{"formula": "(11-20) rhombohedral As2MgSn2 surface", "sg": "R-3m, no. 166", "case": "8.1-Å-thick slab", "xc": "MACE-MPA-0 (machine-learned potential)", "surface energy [J/m²]": 0.40}
{"formula": "CrCo3", "sg": "I4/mmm", "case": "(100) surface, 5.2 Å film", "xc": "DFT (PBEsol)", "remark": "doubtful", "density of states within about 0.2 eV of the Fermi level [states/eV per atom]": 1.859, "spin polarisation near the Fermi level [%]": -11.43, "largest spin moment on one atom [μB]": 1.593}
{"formula": "B11 AgTi", "case": "Ta incorporated on the Ti sublattice (Ta_Ti), substituted fraction x = 1/16", "xc": "DFT (r2SCAN)", "density of states within about 0.4 eV of the Fermi level [states/eV per atom]": 0.579}
{"formula": "(110) tetragonal Al2NiTi surface", "sg": "P4/mmm, no. 123", "case": "4.0-Å-thick slab", "xc": "MS1", "density of states within about 0.2 eV of the Fermi level [states/eV per atom]": 0.419, "spin polarisation near the Fermi level [%]": -8.03, "largest spin moment on one atom [μB]": 0.780}
{"formula": "Al5Cu4Rh", "case": "(110)-oriented film, film thickness ~9 Å, {310}-oriented with respect to the parent cubic axes, Co in place of the outermost Cu", "xc": "hybrid DFT (HSE06)", "calculated band gap [eV]": 0.00}
{"formula": "orthorhombic Au3Cu4", "sg": "Fmmm, no. 69", "xc": "SCAN+rVV10", "density of states within about 0.4 eV of the Fermi level [states/eV per atom]": 0.275}
{"formula": "NbS", "sg": "P-3m1", "case": "Mn substituting for Nb, 1 in 18", "xc": "DFT (PBEsol)", "density of states within about 0.4 eV of the Fermi level [states/eV per atom]": 0.591, "spin polarisation near the Fermi level [%]": -3.57, "net spin moment of the cell [μB]": 3.469, "largest spin moment on one atom [μB]": 3.224}
{"formula": "rhombohedral CaNi2S12Sr7", "sg": "R32, no. 155", "xc": "PET-OMat-S (machine-learned potential)", "volume [Å³ per atom]": 23.5}
{"formula": "(110) monoclinic NbO4Sc surface", "sg": "C2/c, no. 15", "case": "9.0-Å-thick slab", "xc": "r²SCAN+D3(BJ)", "calculated smallest direct gap [eV]": 3.627, "observed": "bulk NbO4Sc (monoclinic wolframite-type, P2/c): band gap = 4.8 eV (powder, UV-vis diffuse reflectance)"}
{"formula": "orthorhombic Hf4O", "sg": "Fdd2, no. 43", "xc": "MACE-MPA-0 (machine-learned potential)", "volume [Å³ per atom]": 18.4}
{"formula": "orthorhombic Al3Zr2", "sg": "Fdd2, no. 43", "case": "Sn incorporated on the Al sublattice (Sn_Al) (10-fold site), substituted fraction x = 1/18", "xc": "r²SCAN+SOC", "density of states within about 0.4 eV of the Fermi level [states/eV per atom]": 0.482}
{"formula": "monoclinic AgAu2Pd3Sn8", "sg": "Pm, no. 6", "xc": "DFT (PBEsol)", "calculated band gap [eV]": 0.00}
{"formula": "(110) tetragonal Pd2Ti3 surface", "sg": "P4/mmm, no. 123", "case": "8.0-Å-thick slab", "xc": "DFT (PBEsol)", "remark": "doubtful: two programs disagree under PBEsol", "net magnetic moment [μB per atom]": 0.00}
{"formula": "(001) monoclinic Si4TiW surface", "sg": "C2/m, no. 12", "case": "14.1-Å-thick slab", "xc": "optPBE-vdW", "remark": "doubtful: it includes the strain energy of another functional's geometry", "surface energy [J/m²]": 1.30}
{"formula": "hexagonal Au4PdSr", "sg": "P-6m2, no. 187", "case": "neutral Au vacancy defect (Vac_Au) (6-fold site), 36-atom supercell", "xc": "DFT (r2SCAN)", "remark": "doubtful", "density of states within about 0.4 eV of the Fermi level [states/eV per atom]": 0.240}
{"formula": "trigonal MnO6PbTe", "sg": "P312, no. 149", "xc": "MACE-MPA-0 (machine-learned potential)", "remark": "not the ground state; without LO-TO splitting", "highest zone-center phonon frequency [cm⁻¹]": 625}